DFT results

- LiClF2 (I-42d): DD-r2SCANH calculated E_g 7.67 eV
- vacancy-ordered double perovskite rubidium hexaiodoplatinate(IV): r2SCAN+rVV10 V/N 39.0 Å^3/atom [measured: volume 39.20 Å³/atom (diffraction)]
- Ca2AsCl (R-3m): r2SCAN optical dielectric constant calculated with r2SCAN 5.27
- Ca3Zn4Ga7 (Immm): a learned potential, at 300 K with vibrations, on a structure that the potential relaxed and DFT didn't finite-temperature volume V at room temperature (MLIP, vibrations included) 19.54 Å^3/atom
- Ga2GeO5 (C2/c): r2SCAN fraction of the phonon thermal conductivity carried by interband tunneling at room temperature (r2SCAN BTE) 8 %, κ_ph anisotropy (most conductive over least conductive direction) at room temperature in r2SCAN 1.2, lattice thermal conductivity along the least conductive direction at room temperature (r2SCAN) 6.69 W/(m·K), mode-averaged phonon linewidth normalized by frequency at room temperature with the r2SCAN meta-GGA 1.9 %, max. principal κ_L (300 K, BTE, r2SCAN) 7.87 W/(m·K), thermal-conductivity-weighted median phonon mean free path at room temperature from r2SCAN BTE calculations 32.1 nm
- Ho2TcIn (Fm-3m): r2SCAN V/N 22.5 Å^3/atom
- bismuth thiochloride (BiSCl) (Pnma): optB86b-vdW V/N 26.8 Å^3/atom [measured: volume 25.79 Å³/atom (diffraction)]
- Heusler MgNi2Sb: r2SCAN D_calc 7.67 g/cc, energy relative to competing phases 127 meV atom⁻¹, cohesion energy 3.59 eV atom⁻¹, total DOS at the Fermi energy 0.39 per eV per atom
- Sc2Cr2Se3S3 (R3): r2SCAN+rVV10 formation energy per atom -1.44 eV atom⁻¹
- strontium diazide (Sr(N3)2) (I4/mcm): r2SCAN D_calc 2.69 g/cc, energy relative to competing phases 111 meV atom⁻¹, cohesion energy 4.54 eV atom⁻¹ [measured: Sr(N3)2 (Fddd): density 2.73 g/cm³]
- BaZn2Si2 (I4/mmm): r2SCAN CIELAB a* − b* 3
- CsBi3O5 (R3m): r2SCAN, of the electrons alone, at long wavelengths n 1.760, birefringence 0.396
- KNa2PO4 (I-42m): r2SCAN+rVV10 total (electronic + ionic) dielectric constant 6.0
- cadmium hexacyanoosmate(II) (Cd2Os(CN)6) (P-31m): r2SCAN+rVV10 total (electronic + ionic) dielectric constant 7.1
- magnesium indium selenide (MgIn2Se4) (P21/m): r2SCAN formation energy per atom -0.91 eV atom⁻¹
- aluminum orthoarsenate (AlAsO4) (I41md), compare: structure: LDA LDA-calculated energy gap 1.12 eV